Calculated properties

Crystal & Symmetry & Case & Theory & Remark & Result & expt. \\
\hline
Al$_5$GaSb$_6$ & Pm, monoclinic & under +2.25% shear between [010] and [100] & PET-OMAD-S (machine-learned potential) & - & elastic strain energy 1.403 meV atom⁻¹; τ 0.696 GPa & - \\
Zr$_5$PbBa$_4$O$_{15}$ & Cmmm, orthorhombic & - & MACE-MPA-0 (machine-learned potential) & - & V/N 15.3 Å3/atom & - \\
TiSiO$_4$ & I4$_1$md, tetragonal & - & DFT-PBEsol & - & conduction-band effective mass 1.87 m0 & - \\
As$_3$AlB$_2$N$_6$ & Amm2, orthorhombic & - & vdW-DF & doubtful: it includes the strain energy of another functional's geometry & ΔH$_f$ 0.08 eV per atom & - \\
Sn2SSe & Amm2 & - & rVV10 & - & ΔH$_f$ -0.52 eV per atom & - \\
SnPbCu$_2$S$_5$ & P3m1, trigonal & under 2 GPa & DFT (LDA) & - & V/N 17.6 Å3/atom & - \\
MoW$_2$O$_9$ & Cmmm, orthorhombic & +1% (001) biaxial strain & DFT-PBEsol & - & maximum first-shell bond length around oxygen 1.922 Å; strain perpendicular to the (001) plane -0.111 % & - \\
SiGe$_5$N$_8$ & Cc, monoclinic & - & DFT-PBEsol & - & shortest bond length from Si to its first coordination sphere 1.738 Å; maximum first-shell bond length around silicon 1.751 Å & - \\
Mn & Im-3m, cubic & - & DFT-PBE & not the ground state & c$_{12}$ 235.7 GPa; c$_{44}$ 138.3 GPa; largest single-site spin moment (m$_{max}$) 0.883 μ_B & Mn (α, I-43m): ordered moment 1.99 μB (for Mn, site II, noncollinear antiferromagnetic state, Freeman-Watson form factor, neutron diffraction) \\
BiAgLi$_2$ & Fm-3m, cubic & - & DFT (LDA) & - & V/N 17.1 Å3/atom & BiAgLi2 (F-43m): volume 19.10 Å³/atom (diffraction) \\
HfCoSi & F-43m & - & DFT-PBEsol & without LO-TO splitting & maximum zone-center phonon frequency (no LO-TO splitting) 271 cm⁻¹ & - \\
cristobalite-type BAsO$_4$ & - & -1.5% (001) biaxial strain & DFT-PBEsol & - & calculated lowest direct bandgap 4.816 eV & - \\
Ti$_2$ZrPb$_3$O$_9$ & Pm, monoclinic & (001) in-plane biaxial strain of +3.6%, no out-of-plane cell relaxation & DFT-PBE & doubtful & conduction-band effective mass 1.18 m0 & - \\
SnGe$_3$O$_8$ & P2, monoclinic & uniaxial strain ∥ [001]: +2% & optB88-vdW & - & elastic strain energy 3.438 meV atom⁻¹; uniaxial stress (tension positive) 5.324 GPa & - \\
GeCO4 & C2 & at 7.5 GPa & PET-OMAD-S (machine-learned potential) & - & V/N 11.4 Å3/atom & - \\
LiVI4 & - & sheet & DFT (LDA) & not the ground state & mean distance to the closest neighbouring atom 2.725 Å; separation of the outermost nuclei along the surface normal 3.187 Å; length of lattice vector a 3.876 Å; unit-cell parameter b 6.912 Å; average V-site bond length (6 nearest neighbors) 2.717 Å & - \\
Nb$_3$Ta$_2$As$_5$ & C2/m, monoclinic & - & TPSS & - & D(E) averaged from about 0.2 eV below to about 0.2 eV above E$_F$ 0.600 states/eV per atom & - \\
PrNi2Sb2 & #139 & - & DFT-PBEsol & not the ground state & magnetic moment 0.45 μB per atom & - \\
CaMgGe & F-43m & - & PBE+D3 & - & ΔH$_f$ -0.55 eV per atom & - \\
TiTaN$_2$ & Amm2, orthorhombic & - & MACE-MPA-0 (machine-learned potential) & without LO-TO splitting & maximum zone-center phonon frequency (no LO-TO splitting) 554 cm⁻¹ & - \\
VTiW$_2$O$_8$ & Immm, orthorhombic & (001) in-plane biaxial strain of +2.4%, no out-of-plane cell relaxation & LDA+U & not the ground state & magnetic moment 0.21 μB per atom & - \\
Cu5AuSn2 & Amm2 & - & DFT (LDA) & doubtful: it includes the strain energy of another functional's geometry & ΔH$_f$ -0.02 eV per atom & - \\
AlGa$_2$In$_3$P$_6$ & P3m1, trigonal & (0001) in-plane biaxial strain of +2.4%, no out-of-plane cell relaxation & DFT-PBEsol & - & mean distance to the closest neighbouring atom 2.443 Å; shortest bond length from Ga to its first coordination sphere 2.366 Å; maximum first-shell bond length around gallium 2.474 Å & - \\
CaF2 & Pmc21 & +1.12% shear strain between [100] and [010] & GW (G0W0@PBE) & - & calculated lowest direct bandgap 10.40 eV & unstrained CaF2 (Fm-3m): smallest direct gap 12.1 eV (far-UV reflectance) \\
HfNbO4 & No. 115 & ε_[100] = -0.75%, uniaxial & PET-OMat-S (machine-learned potential) & - & V/N 11.1 Å3/atom & - \\
Al5InN6 & P31m & +3% biaxial strain in the (0001) plane & r²SCAN+D3(BJ)-ATM & - & V/N 11.5 Å3/atom & - \\
alpha-HGaO$_2$ & Pnma, orthorhombic & - & DFT-PBE & - & calculated band-gap energy 3.26 eV & HGaO2 (α, Pnma): optical gap 5.27 eV (direct allowed transition, sol-gel dip-coated film on quartz, UV-VIS absorption) \\
cuprite-type Ag$_2$O & Pn-3m, cubic & under 2 GPa & DFT-r2SCAN & without LO-TO splitting & maximum zone-center phonon frequency (no LO-TO splitting) 572 cm⁻¹ & Ag2O (Pn-3m) at ambient pressure: highest zone-centre phonon 540 cm⁻¹ (powder, 300 K, far-infrared absorption) \\
Al$_2$GaCo$_2$ & P3m1, trigonal & - & DFT-PBE & - & V/N 13.7 Å3/atom & - \\
SrBi2Ta2O9 & I4/mmm & -1% biaxial strain in the (001) plane & PET-OMAD-S (machine-learned potential) & - & elastic strain energy 2.883 meV atom⁻¹; mean in-plane stress (negative in compression) -3.559 GPa & - \\
sulvanite NbCu$_3$S$_4$ & - & uniaxial strain ∥ [001]: -1% & DFT-r2SCAN & without LO-TO splitting & maximum zone-center phonon frequency (no LO-TO splitting) 433 cm⁻¹ & unstrained NbCu3S4 (P-43m): highest zone-centre phonon 440 cm⁻¹ (infrared reflectivity) \\
Zn$_2$CdSeTe$_2$ & Cm, monoclinic & - & Stillinger-Weber (force field) & - & G$_{VRH}$ 25.19 GPa; Young's modulus (Voigt–Reuss–Hill average) 66.06 GPa; ν (Hill average) 0.311; longitudinal sound velocity v$_l$ (polycrystalline) 4.019 km s⁻¹; transverse wave speed c$_T$ in a polycrystalline solid 2.103 km s⁻¹; Debye temperature from elastic wave velocities 230.5 K & - \\